First-principles data

tetragonal B2SbAs in P-4m2, on the lattice of B2SbP
functional: PET-OMat-S (machine-learned potential)
bulk modulus K: 153 GPa

VPd3 in Pm-3m
functional: MACE-MPA-0 (machine-learned potential)
remark: without LO-TO splitting
highest optical phonon frequency at Γ: 213 1/cm

rhombohedral HfZrCSe in R3m, -2.4% biaxial strain in the (0001) plane
functional: WC
average volume per atom: 15.6 Å^3/atom

tetragonal Al3Ge2 in P4/mbm
functional: r2SCAN
average volume per atom: 17.4 Å^3/atom

trigonal Hf3S3Te2Se in P31m, -2% uniaxial strain along [11-20]
functional: PBE+D3(BJ)
mean transverse strain ε_trans: 0.368 %

trigonal TlIn2P3 in P3m1, +4.5% uniaxial strain along [1-100], other dimensions held
functional: SevenNet-l3i5 (machine-learned potential)
remark: without LO-TO splitting
highest optical phonon frequency at Γ: 313 1/cm

K4SbTaO6 in P3
functional: HSE06@PBE
calculated direct gap Eg,dir: 4.324 eV

hexagonal PbMgSSe in P-6m2
functional: PBE+D3(BJ)
crystal density: 4.475 g/cm^3
mean NN distance: 2.573 Å
a-axis lattice constant: 4.697 Å
c: 13.30 Å
avg. NN distance at the Mg site (4 neighbors): 2.656 Å

monoclinic ScBN2 in Cm
functional: rev-vdW-DF2
average distance from the Sc site to its first coordination shell: 2.163 Å

TiAl3 in Pm-3m, on the lattice of HfAl3
functional: LDA
mean density of states in a window of roughly ±0.2 eV centred on EF: 0.632 states/eV per atom

tetragonal ZrTaC2 in P4/mmm
functional: revPBE
heat of formation: -0.81 eV/atom

monoclinic Hf3Zr3N4O6 in Cm
functional: r2SCAN
remark: doubtful
average electron effective mass: 0.96 m₀

cubic TaGe in F-43m
functional: rVV10
mean density of states in a window of roughly ±0.2 eV centred on EF: 0.868 states/eV per atom
average vF: 3.596 10⁵ m/s

trigonal GeSiP2 in P3m1, at 1 GPa
functional: LDA
average volume per atom: 21.7 Å^3/atom

TaSnS4, sheet, on the lattice of TaSnSe4
functional: PBEsol
mean density of states in a window of roughly ±0.2 eV centred on EF: 0.268 states/eV per atom

rhombohedral In3AlO6 in R3, -3.6% biaxial strain in the (0001) plane
functional: PBE+D3(BJ)
lowest optical-branch frequency at the BZ center (negative for an imaginary mode): 129.8 1/cm

NaLiV2Se4 in P2/m, -0.75% uniaxial strain along [001]
functional: MACE-MPA-0 (machine-learned potential)
average volume per atom: 20.4 Å^3/atom

cubic ScIn3N4 in Pm-3m
functional: PET-OMat-S (machine-learned potential)
average volume per atom: 12.7 Å^3/atom

orthorhombic La2Mn5C4 in Fmmm
functional: PBE
average volume per atom: 11.9 Å^3/atom

NaTl-type LiGa
functional: LDA
average volume per atom: 14.0 Å^3/atom
lab value: volume = 14.54 Å³/atom (diffraction)

Y2GaAlO6 in Cm
functional: PBEsol
remark: doubtful
harmonic average of the effective mass of holes over crystal directions: 1.855 m₀

trigonal HfZrTiN3 in P3m1, +2.4% biaxial strain in the (0001) plane, other dimensions held
functional: r2SCAN
mean density of states in a window of roughly ±0.2 eV centred on EF: 0.367 states/eV per atom
total energy per atom referenced to zero strain: 22.76 meV atom⁻¹
average of the two in-plane principal stresses (tension taken as positive): 13.41 GPa

TaNbV2O10 in Amm2, +3% biaxial strain in the (001) plane
functional: PW91
calculated band-gap energy: 1.60 eV

orthorhombic Mo3ReS8 in Pmm2, +1% uniaxial strain along [001]
functional: rev-vdW-DF2
mean density of states in a window of roughly ±0.4 eV centred on EF: 0.236 states/eV per atom

rhombohedral SnSi7C8 in R3m
functional: PBE
a-axis lattice constant: 3.158 Å
c: 62.16 Å
crystal density: 3.816 g/cm^3
mean NN distance: 1.901 Å

rhombohedral CdZnTe2 in R3m
functional: LDA
a-axis lattice constant: 4.376 Å
c: 21.60 Å
crystal density: 6.022 g/cm^3
mean NN distance: 2.644 Å
minimum first-shell coordination distance d_min of Cd: 2.739 Å
maximum first-shell bond length around cadmium: 2.762 Å

SiGe5N8 in Pm, -3% biaxial strain in the (010) plane, other dimensions held
functional: PBEsol
remark: doubtful
harmonic average of the effective mass of holes over crystal directions: 1.706 m₀
total energy per atom referenced to zero strain: 33.82 meV atom⁻¹

rhombohedral ScV2SbO6 in R3
functional: PBE+U
a-axis lattice constant: 5.360 Å
c: 14.35 Å

B2 AlRu, -2% uniaxial strain along [111]
functional: SevenNet-l3i5 (machine-learned potential)
average volume per atom: 13.5 Å^3/atom
lab value: unstrained AlRu (Pm-3m): volume = 13.39 Å³/atom (diffraction)

tetragonal Ba2CaTi3O9 in P4/mmm
functional: rigid-ion Morse (force field)
remark: without LO-TO splitting
highest optical phonon frequency at Γ: 770 1/cm

hexagonal ScTlS2 in P6_3/mmc
functional: SevenNet-0 (machine-learned potential)
average volume per atom: 23.5 Å^3/atom

rhombohedral PbSi4CGe4 in R3m, at 3 GPa
functional: LDA
average volume per atom: 18.9 Å^3/atom